First-principles data

Within MACE-MPA-0 (machine-learned potential), SnCdK2O4 [I-4, tetragonal] (remark: doubtful: it relaxed to a cell whose proportions differ from the given one's by over 8%) is found to have a single-crystal elastic constant C44 of 22.65 GPa, a νH of 0.356, a polycrystalline longitudinal sound velocity of 3.785 km/s, a transverse acoustic velocity vT in polycrystalline form of 1.789 km/s and a ΘD (elastic) of 223.0 K.
PdHf2Si2 [Immm, orthorhombic] (at 1.5 GPa) was studied in PBEsol, where its lowest Γ-point phonon frequency excluding acoustic modes (imaginary reported as negative) equals 118.0 1/cm.
NbCsO3 [R3m, rhombohedral] was studied in WC, where its formation enthalpy equals -2.4 eV/atom.
Within GAM, PtRhVTi [Pmmm, orthorhombic] is found to have a mean atomic volume of 15 Å^3/atom.
Within MACE-MPA-0 (machine-learned potential), ordered Ta0.8Nb0.2 [P-1, triclinic] is found to have a mean atomic volume of 18 Å^3/atom.
WZrO4 [Cmmm, orthorhombic] was studied in r²SCAN (remark: doubtful), where its formation enthalpy equals -2.6 eV/atom.
Within HSE06, HgCu2S2Te [P3m1] is found to have a formation enthalpy of -0.1 eV/atom.
Within PBEsol, Zn4CdSSe4 [R3m, rhombohedral] is found to have a single-crystal elastic constant C13 of 40.25 GPa, a single-crystal elastic constant C33 of 118.2 GPa, a single-crystal elastic constant C44 of 21.68 GPa, a νH of 0.323, a polycrystalline longitudinal sound velocity of 4.301 km/s and a transverse acoustic velocity vT in polycrystalline form of 2.202 km/s.
Within r²SCAN, NbLu2PO8 [P-42m, tetragonal] is found to have an average electron effective mass of 2.44 m0.
Within r²SCAN, K2NiF4-type SnBa2O4 is found to have a directionally averaged lattice thermal conductivity κL at 300 K of 5.806 W/(m·K), a phonon thermal conductivity κph in the plane normal to c at 300 K of 6.400 W/(m·K), a c-axis lattice thermal conductivity at 300 K of 4.619 W/(m·K) and an isotopically pure lattice thermal conductivity κ_pure at 300 K, averaged over x, y and z of 5.837 W/(m·K).
CrB [Cmcm, orthorhombic] (+2.25% shear strain between [001] and [010]) was studied in PBEsol (remark: without LO-TO splitting), where its top zone-centre optical mode equals 841 1/cm.
Within r²SCAN, Ag2O3 [Fdd2] (+1.5% uniaxial strain along [001]) is found to have a computed lowest direct bandgap of 0.912 eV.
Within HSE06, MnNiLaGe2 [F222, orthorhombic] (remark: doubtful) is found to have a mean atomic volume of 19 Å^3/atom.
Within PET-MAD-S 1.6 (machine-learned potential), SnCd2S3 [Immm, orthorhombic] is found to have an arithmetic mean of the Voigt and Reuss shear moduli of 28.99 GPa, a modulus of elasticity (Hill average) of 75.87 GPa, a highest Γ-point phonon frequency of the simulation cell of 255.2 1/cm, a νH of 0.309, a polycrystalline longitudinal sound velocity of 4.312 km/s and a transverse acoustic velocity vT in polycrystalline form of 2.268 km/s.
trigonal BaSi2 [P-3m1, trigonal] (-1.5% biaxial strain in the (10-10) plane) was studied in PBEsol, where its mean atomic volume equals 24 Å^3/atom. Experiment gives unstrained BaSi2 (P-3m1) a volume of 25.20 Å³/atom (diffraction).
InKFr2H2F4 [I4/mmm, tetragonal] was studied in HSE06 (remark: doubtful), where its orientationally averaged effective hole mass (harmonic average) equals 4.618 m0.
Within HSE06, CdSbP [C2, monoclinic] is found to have a computed lowest direct bandgap of 1.306 eV and an orientationally averaged effective hole mass (harmonic average) of 0.179 m0.
CuAgBa2Te2F2 [P-4m2, tetragonal] (at 1 GPa) was studied in r²SCAN, where its a-axis lattice constant equals 4.481 Å, its c-axis length equals 9.413 Å, its mass density equals 6.494 g/cm3, its mean NN distance equals 2.719 Å, its minimum first-shell coordination distance d_min of Cu equals 2.783 Å and its distance from copper to the furthest atom in its first coordination sphere equals 2.783 Å.
Within vdW-DF, ZnLiPdCa [R3m, rhombohedral] is found to have a mean atomic volume of 21 Å^3/atom.
chalcopyrite AlAgSe2 [I-42d, tetragonal] (+1% uniaxial strain along [001]) was studied in PET-OMat-S (machine-learned potential), where its mean atomic volume equals 25 Å^3/atom. Experimentally, unstrained AlAgSe2 (I-42d) has a volume of 23.83 Å³/atom (diffraction).
Within PET-OMAD-S (machine-learned potential), AuGa [I41/amd] is found to have a mean atomic volume of 17 Å^3/atom. In the lab, AuGa (Pnma) shows a volume of 17.14 Å³/atom (diffraction).
VLi5O5 [C2/m, monoclinic] was studied in PET-OMAD-S+D3(BJ) (machine-learned potential), where its incompressibility equals 114 GPa.
Within r2SCAN+SOC, W3Ge5As [C2, monoclinic] is found to have a mean atomic volume of 15 Å^3/atom.
Within PBEsol, KCuO [Cmcm] is found to have a mean atomic volume of 21 Å^3/atom. As measured, KCuO (I-4m2) has a volume of 19.82 Å³/atom (diffraction).